Calculated properties

Crystal & Symmetry & Case & expt. & Theory & Result \\
\hline
ordered Ga$_{0.5}$Al$_{0.5}$N & R3m & +1% (0001) biaxial strain & - & B3LYP & computed band gap 4.38 eV \\
CaIn4Sb2 & C2/m & - & - & PET-MAD-S 1.6 (machine-learned potential) & volume 27.6 Å³ per atom \\
ordered Mg$_{0.5}$Zn$_{0.5}$Se & Cm & - & - & HISS & transverse speed of sound in a polycrystal 2.359 km/s; elastic Debye temperature 271.3 K \\
AlB4N5 & I-4m2 & -2.25% biaxial strain in the (001) plane & - & GFN1-xTB (tight binding) & volume 6.7 Å³ per atom \\
L10 TaIr & - & +1% [100] uniaxial strain & unstrained TaIr (Pmma): volume = 15.47 Å³/atom (diffraction) & r2SCAN & volume 15.9 Å³ per atom \\
TiAl3-type Pd$_{3}$In & I4/mmm & under biaxial strain of +2% in the (110) plane, other dimensions fixed & - & r2SCAN & lowest optical phonon at the zone centre (negative if imaginary) 116.5 cm⁻¹ \\
Ti2VCu & P42/mmc & - & - & OFR2 & formation energy -0.02 eV per atom \\
LiSnBr$_{3}$ & P2$_{1}$/m & sheared by +1.12% between the [100] and [010] axes & - & PBEsol & energy relative to the unstrained cell 0.021 meV/atom; shear stress 0.020 GPa \\
RaSnF6 & R-3 & - & - & vdW-DF-cx & formation energy -3.14 eV per atom \\
TaGa$_{2}$Al$_{3}$ & P-4m2 & - & - & HSE06 & bulk modulus 104 GPa \\
Y$_{2}$ZrCu$_{3}$ & P-3m1 & - & - & PBEsol & lowest optical phonon at the zone centre (negative if imaginary) 53.99 cm⁻¹ \\
MgScCu$_{3}$Ag & R3m & - & - & r²SCAN-L & formation energy -0.15 eV per atom \\
Co$_{4}$HfTiSi$_{4}$ & Cmmm & - & - & MACE-MPA-0 (machine-learned potential) & formation energy -0.70 eV per atom \\
Sc2InN3 & I4/mmm & at 5 GPa & - & LDA & computed smallest direct gap 0.439 eV \\
ordered BeS$_{0.5}$Se$_{0.5}$ & I-42d & - & - & PBEsol & elastic constant C13 59.47 GPa; elastic constant C33 144.6 GPa; elastic constant C44 74.72 GPa; Poisson's ratio (Hill average) 0.223; longitudinal speed of sound in a polycrystal 6.952 km/s; transverse speed of sound in a polycrystal 4.151 km/s \\
Nb$_{3}$MoRu$_{2}$ & Cmmm & - & - & PET-MAD-S 1.6 (machine-learned potential) & volume 16.2 Å³ per atom \\